First-principles data

## Zr₃ON [#12]
r²SCAN results
atomic volume: 14.4 Å³ per atom

## Na₅Cu₃HAs₄O₁₆ [#2]
r2SCAN+U results
atomic volume: 12.3 Å³ per atom

## Ba5In6O14 [Cmc21]
r²SCAN results
atomic volume: 19.2 Å³ per atom

## orthorhombic-I ZrO₂
HSE06+D3 results
atomic volume: 11.0 Å³ per atom
measured: ZrO2 (P21/c): volume 11.88 Å³/atom (diffraction)

## SrZnH₄ [#88]
r²SCAN results
atomic volume: 12.4 Å³ per atom

## half-Heusler MgPdSb
PBEsol results
atomic volume: 20.5 Å³ per atom

## Ba₃(BO₃)As [#194]
r2SCAN+rVV10 results
atomic volume: 22.7 Å³ per atom
measured: volume 22.50 Å³/atom (diffraction)

## KNdTe2 [R-3m]
r2SCAN+rVV10 results
atomic volume: 36.9 Å³ per atom
measured: volume 36.97 Å³/atom (diffraction)

## RbLa₂Ag₃Te₈ [#8]
r2SCAN+rVV10 results
atomic volume: 33.0 Å³ per atom

## Ba₄Zn₃Ga₅ [#187]
r²SCAN results
atomic volume: 28.7 Å³ per atom

## FeCo₅ [#65]
r²SCAN results
atomic volume: 10.9 Å³ per atom

## Sn₂SeBr₂ [#166]
r2SCAN+rVV10 results
atomic volume: 31.0 Å³ per atom

## Mn₄RuGa₅ [#123]
r²SCAN results
atomic volume: 14.2 Å³ per atom

## Cs2CdTe2 [Ibam]
HSE06 results
atomic volume: 46.6 Å³ per atom

## Rb₄Fe₂O₅ [#15]
r2SCAN+U results
atomic volume: 19.9 Å³ per atom

## Li2ZnNb4O12 [P1]
r²SCAN results
atomic volume: 11.4 Å³ per atom